Formula  Symmetry  Case  Theory  Remark  Result  expt.
rhombohedral Au2Br3  R-3c  -  PW91  -  electronic density of states near the Fermi level (within about 0.2 eV) 0.826 states/eV per atom  -
L12 AgPt3  Pm-3m  +0.5% biaxial strain parallel to (110)  DFT-LDA  -  electronic density of states near the Fermi level (within about 0.2 eV) 0.857 states/eV per atom; energy relative to the unstrained structure 0.837 meV/atom; average in-plane normal stress (+ tensile, − compressive) 1.875 GPa  -
monoclinic Cu2N2Sr  P2/m  -0.75% biaxial strain parallel to (010)  DFT (PBE)  -  electronic density of states near the Fermi level (within about 0.2 eV) 0.730 states/eV per atom; energy relative to the unstrained structure 0.884 meV/atom; average in-plane normal stress (+ tensile, − compressive) -1.269 GPa  -
body-centered tetragonal In  -  -  DFT (PBEsol)  -  electronic density of states near the Fermi level (within about 0.2 eV) 0.439 states/eV per atom; mean Fermi speed 15.31 10⁵ m/s  -
cubic Ag3Pt  Pm-3m  -  MS2  -  electronic density of states near the Fermi level (within about 0.2 eV) 0.296 states/eV per atom; mean Fermi speed 8.307 10⁵ m/s  -
orthorhombic CoH3Zr  Cmcm  ferromagnetic  vdW-DF-C09  -  electronic density of states near the Fermi level (within about 0.2 eV) 0.507 states/eV per atom; largest single-site spin moment (m_max) 0.005 μB  -
cubic GeLiMg2  F-43m  -  MS2  doubtful  electronic density of states near the Fermi level (within about 0.2 eV) 0.391 states/eV per atom; mean Fermi speed 7.898 10⁵ m/s  -
cubic CaHfO6RuSr  F-43m  -  r2SCAN meta-GGA  -  electronic density of states near the Fermi level (within about 0.2 eV) 0.256 states/eV per atom; spin polarization near E_F -100 %; largest single-site spin moment (m_max) 1.486 μB  -
CuSnF6  R-3  -  revPBE  -  electronic density of states near the Fermi level (within about 0.2 eV) 0.586 states/eV per atom; spin polarization near E_F -100 %; largest single-site spin moment (m_max) 0.740 μB  -
tetragonal GaP2Sb  P-4m2  -  DFT (PBE)  -  electronic density of states near the Fermi level (within about 0.2 eV) 0.452 states/eV per atom; mean Fermi speed 5.123 10⁵ m/s  -
hexagonal Co3Ge2SiTi3  P-6  -  rSCAN  -  electronic density of states near the Fermi level (within about 0.2 eV) 0.702 states/eV per atom  -
monoclinic Cr3Se4  -  under uniaxial strain of +1% in the [010] direction  DFT (PBE)  -  electronic density of states near the Fermi level (within about 0.2 eV) 0.328 states/eV per atom; spin polarization near E_F 82.76 %; largest single-site spin moment (m_max) 3.380 μB; energy relative to the unstrained structure 0.531 meV/atom; σ (uniaxial, tension positive) 0.893 GPa  unstrained Cr3Se4 (C2/m): ordered moment = 3 μB (for Cr, 4.2 K, Cr II site)
Heusler Co2FeGa  -  -  r2SCAN meta-GGA  -  electronic density of states near the Fermi level (within about 0.2 eV) 0.402 states/eV per atom; mean Fermi speed 4.876 10⁵ m/s; spin polarization near E_F -8.79 %; G_VRH 106.8 GPa; Hill Young's modulus E_H 272.2 GPa; elastic constant C11 283.3 GPa  -
monoclinic Ge3Ni2Pt2Si  Pm  -1.5% biaxial strain parallel to (010)  WC  -  electronic density of states near the Fermi level (within about 0.2 eV) 0.312 states/eV per atom  -
rhombohedral AsBiInSb  R3m  cell parameters taken from BiAlAsSb  r2SCAN+SOC  -  electronic density of states near the Fermi level (within about 0.2 eV) 0.470 states/eV per atom  -
B2 YAu  Pm-3m  -  WC  -  electronic density of states near the Fermi level (within about 0.2 eV) 0.606 states/eV per atom; mean Fermi speed 6.040 10⁵ m/s  -
Heusler Ag2InSc  -  -  DFT (PBE)  -  electronic density of states near the Fermi level (within about 0.2 eV) 0.408 states/eV per atom; mean Fermi speed 6.063 10⁵ m/s  -
beta-MnNi  -  under uniaxial strain of -3% in the [111] direction  revPBE  -  electronic density of states near the Fermi level (within about 0.2 eV) 0.742 states/eV per atom; mean Fermi speed 3.604 10⁵ m/s; spin polarization near E_F -55.13 %; largest single-site spin moment (m_max) 3.570 μB; energy relative to the unstrained structure 9.717 meV/atom; σ (uniaxial, tension positive) -8.264 GPa  -
trigonal HfN3Zr2  P-3m1  -  DFT (PBEsol)  -  electronic density of states near the Fermi level (within about 0.2 eV) 0.301 states/eV per atom; G_VRH 164.6 GPa; Hill Young's modulus E_H 411.3 GPa; elastic constant C11 481.4 GPa; elastic constant C12 150.2 GPa; elastic constant C13 189.7 GPa  -
tetragonal Ag2Y  I4/mmm  +2.25% shear deformation between [110] and [001]  r2SCAN meta-GGA  -  electronic density of states near the Fermi level (within about 0.2 eV) 0.383 states/eV per atom; mean Fermi speed 6.020 10⁵ m/s; energy relative to the unstrained structure 1.002 meV/atom; σ_shear 0.695 GPa  -
tetragonal Cu2Ni  I4/mmm  -  rev-vdW-DF2  doubtful  electronic density of states near the Fermi level (within about 0.2 eV) 0.649 states/eV per atom  -
monoclinic GeNi3Si3Ta  Pm  -  DFT (PBEsol)  -  electronic density of states near the Fermi level (within about 0.2 eV) 0.416 states/eV per atom  -
orthorhombic SSe2SnTeZn3  Pmm2  -  DFT (PBEsol)  -  electronic density of states near the Fermi level (within about 0.2 eV) 0.207 states/eV per atom  -
awaruite (FeNi3)  -  -  DFT (PBEsol)  -  electronic density of states near the Fermi level (within about 0.2 eV) 0.758 states/eV per atom; spin polarization near E_F -58.88 %; largest single-site spin moment (m_max) 2.829 μB  ordered moment = 2.75 μB (for Fe, neutron diffraction)